DFT results

Within r2SCAN meta-GGA, alpha-sodium carbonate is found to have a volume per atom of 12.0 Å³ per atom. In the lab, Na2CO3 (C2/m) shows a volume of 11.39 Å³/atom (110 K, diffraction).
Ti3MoCo2 (space group P-3m1) (keeping the Ti3MoRh2 lattice) was studied in BEEF-vdW, where its computed E_gap equals 0.00 eV.
Within HSE06 hybrid DFT, BeGa2SiN4 (space group I-42m) is found to have a computed minimum vertical band gap of 4.941 eV, a Voigt–Reuss–Hill shear modulus of 140.4 GPa, an E_VRH of 346.1 GPa, a C11 of 329.2 GPa, a C12 of 148.8 GPa and a C13 of 159.6 GPa.
Within DFT (PBEsol), CdPb2SnS4 (space group C2/m) (keeping the MgPb2SnS4 lattice) is found to have an average nearest-neighbour interatomic distance of 2.776 angstrom and a Cd-site bond length averaged over the 6 nearest neighbours of 2.731 angstrom.
Within r2SCAN meta-GGA, InAl2 (space group P-3m1) ((0001) plane strained biaxially by -2%) is found to have a lowest optical-branch frequency at the BZ center (negative for an imaginary mode) of 43.85 cm⁻¹.
Within r2SCAN meta-GGA, 4H-silicon carbide (space group P6_3mc) ([1-100], [0001] shear strain component = +3.6%) is found to have a directional harmonic mean hole mass ⟨1/mh*⟩⁻¹ of 0.604 m0, a strain-induced change in total energy of 7.214 meV/atom and a τ of 6.211 GPa. As measured, unstrained SiC (4H, P63mc) has a hole mass of 1 m_e (density-of-states).
MoPt3 (space group Pm-3m) was studied in AM05, where its density of states N(E) averaged over approximately EF ± 0.2 eV equals 1.273 states/eV per atom, its average electron speed at the Fermi level equals 2.909 10⁵ m/s, its spin polarisation of the electronic states near the Fermi level equals 6.03 % and its largest local magnetic moment (spin contribution) equals 1.035 Bohr magnetons.
NbSb (space group P213) was studied in TM, where its volume per atom equals 19.6 Å³ per atom.
CoPtRh3Al3 (space group P4mm) was studied in r2SCAN meta-GGA (remark: doubtful), where its density of states N(E) averaged over approximately EF ± 0.2 eV equals 0.627 states/eV per atom.
Within GW (G0W0@PBEsol), vacancy-ordered double perovskite Cs2TeCl6 (space group Fm-3m) is found to have a computed E_gap of 4.21 eV. In experiments on it, the optical gap is 3.15 eV (powder, 300 K, UV-vis absorption).
Within vdW-DF-C09, CoAgCu3 (space group R3m) ((0001) plane strained biaxially by -3%) is found to have a net magnetic moment μ of 0.30 μB/atom.
Within GLLB-SC, NaBrF2 (space group R-3m) (pressurized to 5 GPa) (remark: doubtful: the differences between the cells may be largely numerical noise or rounding) is found to have a directional harmonic mean hole mass ⟨1/mh*⟩⁻¹ of 1.230 m0.
Within HSE06 hybrid DFT, R-niobium(V) oxide ((100) plane strained biaxially by +0.75%) is found to have a computed E_gap of 3.90 eV. When unstrained Nb2O5 (amorphous) is measured, the band gap is 3.4 eV.
FeCoPd4Ni5 (space group Cm) was studied in DFT (PBEsol), where its net magnetic moment μ equals 0.85 μB/atom.
In2Al4N3As3 (space group P3m1) ([0001], [1-100] shear strain component = +4.5%) was studied in r2SCAN meta-GGA, where its density of states N(E) averaged over approximately EF ± 0.4 eV equals 0.070 states/eV per atom, its strain-induced change in total energy equals 4.064 meV/atom and its τ equals 1.633 GPa.
FeBi2F8 (space group C2/m) (+1.5% biaxial strain in the (001) plane, other dimensions held) was studied in r2SCAN meta-GGA, where its largest local magnetic moment (spin contribution) equals 3.540 Bohr magnetons, its strain-induced change in total energy equals 3.419 meV/atom and its avg. in-plane stress (+ = tension) equals 2.445 GPa.
Within SevenNet-0 (machine-learned potential), TlNbO4 (space group P2/c) is found to have a bulk elastic modulus of 121 GPa.
Within DFT (PBEsol), CrFe3 (space group R-3m) is found to have a volume per atom of 10.8 Å³ per atom.
Within r2SCAN meta-GGA, cubic perovskite lithium tantalate (remark: doubtful) is found to have an electron effective mass of 0.42 m0.
Within DD-r²SCANH, Cs2CeBr6 (space group P-3m1) is found to have a computed minimum vertical band gap of 3.962 eV.
PdBi (space group Pmma) was studied in rev-vdW-DF2, where its density of states N(E) averaged over approximately EF ± 0.2 eV equals 0.559 states/eV per atom.
Cu4Ag2PdIn3Sn2 (space group Pm) (+1% uniaxial deformation along [001]) was studied in PET-MAD-S 1.6 (machine-learned potential), where its strain-induced change in total energy equals 0.340 meV/atom and its σ (uniaxial, tension positive) equals 0.606 GPa.
Within HSE06 hybrid DFT, Sc2C3N6 (space group R-3c) (pressurized to 2.5 GPa) is found to have a cell parameter a of 5.894 angstrom, a c-axis length of 28.88 angstrom, a D_calc of 2.408 g/cm^3, an average nearest-neighbour interatomic distance of 1.389 angstrom, a minimum first-shell coordination distance d_min of N of 1.216 angstrom and a maximum distance from N to its first-shell neighbors of 1.216 angstrom.
Hg3Zn4Te7 (space group R3m) ((0001) plane strained biaxially by -1.5%) was studied in r2SCAN meta-GGA, where its volume per atom equals 30.8 Å³ per atom.
FeNiCl6 (space group P-31m) was studied in vdW-DF-cx, where its formation energy per atom equals -0.93 eV per atom.
YAuO2 (space group P6_3/mmc) (+3% uniaxial deformation along [11-20]) was studied in GW (G0W0@PBE), where its computed minimum vertical band gap equals 3.724 eV.
Within DFT (PBEsol), Pt3S3TeSe2 (space group Cm) ((001) plane strained biaxially by -1.6%) is found to have a cell parameter a of 11.69 angstrom, a b-axis length of 3.643 angstrom, a c-axis length of 8.332 angstrom, a D_calc of 9.107 g/cm^3, an average nearest-neighbour interatomic distance of 2.435 angstrom and a minimum first-shell coordination distance d_min of S of 2.358 angstrom.
Within MACE-MPA-0 (machine-learned potential), Ni4Ru5Cu (space group P4/mmm) is found to have a lowest optical-branch frequency at the BZ center (negative for an imaginary mode) of 60.47 cm⁻¹.
Within HSE06 hybrid DFT, Ga2Al2NP3 (space group P3m1) is found to have a computed minimum vertical band gap of 0.921 eV.
CdZn4Se4Te (space group R3m) was studied in MACE-MPA-0+D3(BJ) (machine-learned potential), where its formation energy per atom equals -0.56 eV per atom.
LGSe (space group Ibam) was studied in r²SCAN+D3(BJ), where its volume per atom equals 22.0 Å³ per atom. In the lab, LiGaSe2 (Pna21) shows a volume of 22.98 Å³/atom (diffraction).
Within DD-RSH-CAM, SrCaBi4O8 (space group Cm) is found to have a computed E_gap of 4.46 eV.